epsilon-Ti2N (P42/mnm), +3.6% biaxial strain in the (001) plane by r2SCAN meta-GGA -> DOS within ~0.2 eV of EF 0.469 states/eV per atom, energy relative to the unstrained structure 43.33 meV atom⁻¹, ⟨σ∥⟩ (tension positive) 14.53 GPa
ordered In0.75Al0.25P (P3m1) by GW (G₀W₀@PBE) -> calculated lowest direct bandgap 1.758 eV; vs experiment: In0.75Al0.25P (alloy, P63mc): band gap = 2.05 eV (nanostructure, 300 K, cathodoluminescence)
Ga2NP (P-4m2) by DFT (PBEsol) -> crystallographic density Dx 4.981 g cm⁻³, mean distance to the closest neighbouring atom 2.099 angstrom, unit-cell parameter a 3.523 angstrom, unit-cell parameter c 4.954 angstrom, avg. NN distance at the Ga site (4 neighbors) 2.160 angstrom
B1 Ga1 P1 Sb1 (P3m1), +1.5% biaxial strain in the (0001) plane by DFT (PBEsol) -> unit-cell parameter a 3.793 angstrom, unit-cell parameter c 6.242 angstrom, crystallographic density Dx 4.981 g cm⁻³, mean distance to the closest neighbouring atom 2.161 angstrom, shortest B nearest-neighbour distance 1.986 angstrom, first-shell B bond distance (max.) 1.986 angstrom
rocksalt ZrN, at 10 GPa by RPBE -> DOS within ~0.2 eV of EF 0.324 states/eV per atom, mean Fermi velocity ⟨vF⟩ 10.49 10⁵ m/s
Ge1 Mg1 N2 (R-3m) by DFT (PBEsol) -> lowest optical phonon frequency at Γ (imaginary shown as negative) 213.1 cm^-1, mean clamped-ion dielectric constant 6.226, lattice thermal conductivity at 300 K, averaged over x, y and z 18.56 W/m-K, lattice contribution to the thermal conductivity normal to the c axis at 300 K 20.26 W/m-K, c-axis component of the lattice thermal conductivity tensor at 300 K 15.16 W/m-K, κl,avg (300 K, no isotope scattering) 19.52 W/m-K
face-centered cubic Ti by DFT (PBEsol) -> unit-cell parameter a 4.057 angstrom, crystallographic density Dx 4.762 g cm⁻³, mean distance to the closest neighbouring atom 2.869 angstrom; vs experiment: Ti (fcc, Fm-3m): a = 4.116 Å (film, nanostructure, nanocrystalline, ECR plasma sputtered on NaCl, X-ray and electron diffraction); Ti (α, hexagonal, P63/mmc): density = 4.5 g/cm³
cubic AlAs by PBEsol on HSE06 bands + SOC -> directionally averaged electron mobility at 300 K 464.1 cm² V⁻¹ s⁻¹, directionally averaged electron mobility in the plane of the applied strain at T = 300 K 464.1 cm² V⁻¹ s⁻¹, μe at 300 K (⊥ strained plane) 464.1 cm² V⁻¹ s⁻¹, 300 K hole mobility μp, avg. over crystal directions 189.4 cm² V⁻¹ s⁻¹, mean in-plane hole mobility at 300 K (plane of strain) 189.4 cm² V⁻¹ s⁻¹, hole mobility perpendicular to the strained plane at 300 K 189.4 cm² V⁻¹ s⁻¹; vs experiment: electron mobility = 180 cm²/(V s) (cubic, 300 K), hole mobility = 200 cm²/(V s) (zincblende, 300 K, intrinsic)
C1 Ti1 W1 (P3m1) by DFT (PBEsol) (remark: doubtful) -> phonon-induced electrical resistivity parallel to the basal plane at 300 K 75.55 uOhm cm, phonon-limited resistivity along the c axis at 300 K 53.93 uOhm cm, λe-ph 0.189, electronic MFP λe (T = 300 K) 6.649 nm
B1 KBr by HSE06@PBE -> calculated energy gap 5.59 eV; vs experiment: band gap = 7.4 eV
ordered Sn0.25Si0.75 (P-4m2), +0.75% biaxial strain in the (001) plane by r2SCAN meta-GGA -> relative change in the (001) interplanar spacing -0.588 %
hawleyite (CdS), at 6 GPa by DFT (PBEsol) -> elastic constant C44 20.17 GPa, Poisson's ratio from the Hill-averaged bulk and shear moduli 0.432, polycrystalline longitudinal sound velocity 4.473 km/s, polycrystalline transverse sound velocity 1.545 km/s, Debye temperature ΘD from the average sound velocity 184.2 K; vs experiment: CdS (P63mc) at ambient pressure: Poisson's ratio = 0.38; CdS (wurtzite, P63mc) at ambient pressure: longitudinal speed of sound = 4.24 km/s, transverse speed of sound = 1.84 km/s, Debye temperature = 220 K